Simulation summary

1. Na₃PS₄ (Pmn2₁, orthorhombic): HSE06 hybrid DFT (remark: without LO-TO splitting) highest optical phonon frequency at Γ 574 cm⁻¹ [observed: Na3PS4 (P-421c): highest zone-centre phonon = 570 cm⁻¹ (powder, 100 K, Raman)]
2. BeAg2TiS4 (I-42m), -1% uniaxial strain along [100]: r2SCAN meta-GGA (remark: without LO-TO splitting) highest optical phonon frequency at Γ 478 cm⁻¹
3. TiIr₂Al (I4/mmm, tetragonal): PET-OMat-S (machine-learned potential) (remark: without LO-TO splitting) highest optical phonon frequency at Γ 325 cm⁻¹
4. Rb3WO3F3 (R3), on the lattice of K3WO3F3: DFT (PBEsol) (remark: without LO-TO splitting) highest optical phonon frequency at Γ 925 cm⁻¹
5. TiAgCu₄ (F4̄3m, cubic), applied [001]–[110] shear of +4.5%: PET-OMat-S (machine-learned potential) (remark: without LO-TO splitting) highest optical phonon frequency at Γ 354 cm⁻¹
6. BaPtAs2 (P2/m): DFT (PBEsol) (remark: without LO-TO splitting) highest optical phonon frequency at Γ 228 cm⁻¹
7. Ag2AcLaSe4 (P2/m): SevenNet-l3i5 (machine-learned potential) (remark: without LO-TO splitting) highest optical phonon frequency at Γ 148 cm⁻¹
8. Sr₂OS (R3̄m, rhombohedral), fixed Ba₂OS cell: PET-OMat-S (machine-learned potential) (remark: without LO-TO splitting) highest optical phonon frequency at Γ 245 cm⁻¹
9. ZrN (P6̄2m, hexagonal), biaxially strained by +1.2% in the (0001) plane: r2SCAN meta-GGA (remark: without LO-TO splitting) highest optical phonon frequency at Γ 659 cm⁻¹
10. In₂AlAsSb₂ (P3m1, trigonal), biaxially strained by +2% in the (0001) plane: r2SCAN meta-GGA (remark: without LO-TO splitting) highest optical phonon frequency at Γ 342 cm⁻¹
11. YbIn₂Sb₂ (P3̄m1, trigonal): DFT (PBEsol) (remark: without LO-TO splitting) highest optical phonon frequency at Γ 130 cm⁻¹
12. La2Zn3InAl4 (Amm2): HSE06 hybrid DFT (remark: without LO-TO splitting) highest optical phonon frequency at Γ 284 cm⁻¹
13. In₃AlS₆ (Cm, monoclinic), applied [100]–[010] shear of +2.4%: rVV10 (remark: without LO-TO splitting) highest optical phonon frequency at Γ 507 cm⁻¹
14. MgPd2Sn (Fm-3m): BEEF-vdW (remark: without LO-TO splitting) highest optical phonon frequency at Γ 227 cm⁻¹
15. Al₈P₅Sb₃ (Pm, monoclinic): HSE06 hybrid DFT (remark: without LO-TO splitting) highest optical phonon frequency at Γ 452 cm⁻¹
16. Cu₂ZnBr₄ (P4̄2m, tetragonal): PBEsol+D3(BJ)-ATM (remark: without LO-TO splitting) highest optical phonon frequency at Γ 218 cm⁻¹
17. CuGaS₂ (Cc, monoclinic): r2SCAN meta-GGA (remark: without LO-TO splitting) highest optical phonon frequency at Γ 361 cm⁻¹ [observed: CuGaS2 (chalcopyrite, I-42d): highest zone-centre phonon = 372 cm⁻¹ (Raman spectroscopy)]
18. ScSi2 (Cmcm): DFT (PBEsol) (remark: without LO-TO splitting) highest optical phonon frequency at Γ 434 cm⁻¹
19. In₂AlP₂As (I4̄m2, tetragonal), +1.6% biaxial (001) strain at constant perpendicular cell length: DFT (PBEsol) (remark: without LO-TO splitting) highest optical phonon frequency at Γ 377 cm⁻¹
20. VPd₇ (I4/mmm, tetragonal), -1% strain applied along the [110] axis: MEAM (force field) (remark: without LO-TO splitting) highest optical phonon frequency at Γ 252 cm⁻¹
21. Na₂CsNbO₄ (I4̄2m, tetragonal), biaxially strained by -2% in the (001) plane: r2SCAN+D3(BJ) (remark: without LO-TO splitting) highest optical phonon frequency at Γ 821 cm⁻¹
22. BaSr₃Au₄Sb₄ (C2/m, monoclinic): DFT (PBEsol) (remark: without LO-TO splitting) highest optical phonon frequency at Γ 167 cm⁻¹
23. BaCaMg (I4mm, tetragonal): HSE06 hybrid DFT (remark: without LO-TO splitting) highest optical phonon frequency at Γ 175 cm⁻¹
24. TaNbRu₆ (P4/mmm, tetragonal): DFT (PBEsol) (remark: without LO-TO splitting) highest optical phonon frequency at Γ 209 cm⁻¹